DFT results

monoclinic Ba2LaRuO6 (#12) was studied in MACE-MPA-0 (machine-learned potential), where its cell volume per atom equals 16 Å³/atom. In experiments on Ba2LaRuO6 (P-1), the volume is 15.59 Å³/atom (diffraction).
monoclinic AuIn3 (#12) was studied in DFT-PBEsol, where its shortest Au nearest-neighbor distance equals 2.795 Å.